Calculated properties

Formula & Symmetry & System & Method & Remark & Result & measured \\
\hline
Mg$_{4}$Au$_{2}$Ag$_{3}$ & P$\bar{3}$m1, trigonal & neutral point defect Mg$_{\mathrm{Ag}}$ (8-fold site), 36-atom simulation cell, with respect to the elemental phases & r2SCAN+D3(BJ)-ATM+SOC & doubtful: it includes the strain energy of another functional's geometry & formation energy 0.07 eV & - \\
HfAsO$_{4}$F & C2/m, monoclinic & neutral point defect As$_{\mathrm{i}}$, 28-atom simulation cell, with respect to the elemental phases & SevenNet-0 (machine-learned potential) & - & formation energy 1.13 eV & - \\
hexagonal ZrO & - & point defect Lu$_{\mathrm{Zr}}$ (6-fold site), site fraction 1/18 & r2SCAN+SOC & doubtful: it includes the strain energy of another functional's geometry & substitution energy -0.41 eV & - \\
ScNb2O6 & P21/c & (010) surface, 4.8 Å film & DFT-HSE06 & doubtful: it includes the strain energy of another functional's geometry & surface energy 0.92 J/m² & - \\
TaMoS2Se2 & Pmc21 & sheet, 2 layers & r2SCAN+D3(BJ) & - & density of states within about 0.2 eV of the Fermi level 0.459 states/eV per atom & - \\
ordered In$_{0.5}$Al$_{0.5}$P$_{0.5}$Sb$_{0.5}$ & Cc, monoclinic & - & TASK & - & hole mass (harmonic mean over directions) 0.230 m_e & - \\
cubic Hf$_{3}$N$_{4}$ & - & - & PBE0-1/3 & - & calculated widest gap near the Fermi level 3.239 eV; calculated gap between filled and empty levels 3.239 eV & band gap 1.8 eV (at an unstated temperature, by x-ray absorption and emission) \\
ordered In$_{0.25}$Ga$_{0.75}$As & Amm2, orthorhombic & - & evGW0@r2SCAN & - & calculated band gap 1.00 eV & In0.25Ga0.75As (alloy, F-43m): band gap 1.18 eV (film, strained on GaAs, optical measurement) \\
KIBr$_{6}$ & P$\bar{1}$, triclinic & neutral point defect V$_{\mathrm{Br}}$ (next to 1 I), 24-atom simulation cell, with respect to the elemental phases & DFT (LDA) & doubtful: it includes the strain energy of another functional's geometry & formation energy 1.29 eV & - \\
face-centered cubic Au & - & point defect Sc$_{\mathrm{Au}}$, site fraction 1/27 & rev-vdW-DF2 & doubtful: it includes the strain energy of another functional's geometry & substitution energy -2.43 eV & - \\
FrTlCl3 & R-3 & Cs substituting for Fr, 1 in 6 & PBE0-1/3 & - & calculated gap between filled and empty levels 3.487 eV & - \\
LaN$_{2}$ & C2/c, monoclinic & (010) surface, 6.1 Å slab & MACE-MPA-0 (machine-learned potential) & - & surface energy 0.93 J/m² & - \\
Zr$_{3}$FeN & Cmcm, orthorhombic & (110) surface, 9.3 Å slab & r2SCAN+rVV10 & - & density of states within about 0.2 eV of the Fermi level 0.791 states/eV per atom & - \\
Ti$_{5}$Ge$_{3}$ & P6$_{3}$/mcm, hexagonal & point defect Au$_{\mathrm{Ti}}$ (15-fold site), site fraction 1/20 & vdW-DF3-opt1 & - & density of states within about 0.4 eV of the Fermi level 0.761 states/eV per atom & - \\
Mg$_{6}$Si$_{2}$N & Fm$\bar{3}$m, cubic & point defect Co$_{\mathrm{Mg}}$, site fraction 1/48 & DFT-PBEsol & - & density of states within about 0.4 eV of the Fermi level 0.367 states/eV per atom; spin polarisation near the Fermi level -1.10 %; net spin moment of the cell 0.689 μB; largest spin moment on one atom 0.507 μB & - \\
Rb$_{4}$SbAsSn$_{2}$H$_{2}$ & Pm, monoclinic & - & DFT-HSE06 & - & calculated band gap 0.93 eV & - \\
CsNa$_{2}$H$_{3}$ & Immm, orthorhombic & - & SevenNet-l3i5 (machine-learned potential) & - & volume 20.5 Å³ per atom & - \\
BaGa$_{4}$ & I4/mmm, tetragonal & (100) surface, 13.6 Å slab & PET-MAD-S 1.6 (machine-learned potential) & - & surface energy 0.77 J/m² & - \\
LiZrRhSn & F-43m & - & vdW-DF-C09 & - & calculated widest gap near the Fermi level 1.312 eV; calculated gap between filled and empty levels 1.312 eV & - \\
SnV$_{2}$S$_{6}$ & C2/m, monoclinic & - & r2SCAN+D3(BJ) & - & density 3.875 g/cm³; mean distance to the nearest neighbour 2.383 Å; lattice constant a 11.78 Å; lattice constant b 3.390 Å; lattice constant c 9.892 Å; β of the conventional cell 116.4 ° & - \\
LaCo$_{2}$B$_{2}$ & I4/mmm, tetragonal & - & DFT-r2SCAN & - & density of states within about 0.2 eV of the Fermi level 0.413 states/eV per atom & - \\
ordered W$_{2.5}$Mo$_{2.5}$Ge$_{3}$ & P1, triclinic & neutral point defect V$_{\mathrm{Ge}}$ (next to 5 Mo and 5 W), 32-atom simulation cell, with respect to the elemental phases & DFT-PBEsol & - & formation energy 2.15 eV & - \\
HfTiCu$_{3}$ & P4/nmm, tetragonal & (100) surface, 4.8 Å slab & MACE-MPA-0 (machine-learned potential) & - & surface energy 1.79 J/m² & - \\
ordered HgS$_{0.1}$Se$_{0.1}$Te$_{0.8}$ & P1, triclinic & neutral point defect O$_{\mathrm{i}}$, 40-atom simulation cell, with respect to the elemental phases & DFT-PBEsol & - & formation energy -0.49 eV & - \\
Rh$_{2}$Pt$_{3}$ & I4/mmm, tetragonal & (110) surface, 3.9 Å slab & DFT-HSE06 & doubtful: it includes the strain energy of another functional's geometry & surface energy 2.25 J/m² & - \\
WMoS2Te2 & Pm & sheet, 1 layer & TASK & - & calculated smallest direct gap 1.654 eV & - \\
MoReS$_{3}$Te & Pmn2$_{1}$, orthorhombic & - & r2SCAN+D3(BJ) & - & formation energy -0.56 eV per atom & - \\
WFe$_{5}$Al$_{4}$ & P4/mmm, tetragonal & (110) surface, 8.1 Å slab & DFT-r2SCAN & - & mean distance to the nearest neighbour 2.524 Å; distance between the film's outermost nuclei 7.636 Å; shortest distance between two atoms 2.468 Å & - \\
SrYIr$_{4}$ & F$\bar{4}$3m, cubic & point defect Ba$_{\mathrm{Sr}}$, site fraction 1/4 & DFT-r2SCAN & - & density of states within about 0.4 eV of the Fermi level 0.731 states/eV per atom & - \\
Ga$_{5}$N$_{3}$P$_{2}$ & R3m, rhombohedral & point defect Mg$_{\mathrm{Ga}}$ (site 3 of 5), site fraction 1/15 & DFT-r2SCAN & - & density of states within about 0.4 eV of the Fermi level 0.077 states/eV per atom & - \\
TiNbWAl & F-43m & neutral Ti-on-W antisite, 32-atom cell, from the pure elements & r2SCAN-L & doubtful: it includes the strain energy of another functional's geometry & formation energy 0.51 eV & - \\
Au$_{6}$Ag$_{5}$Sn & C2/m, monoclinic & - & DFT-r2SCAN & - & lattice constant a 5.060 Å; lattice constant b 8.820 Å; lattice constant c 9.774 Å; density 14.25 g/cm³; mean distance to the nearest neighbour 2.897 Å; β of the conventional cell 100.6 ° & - \\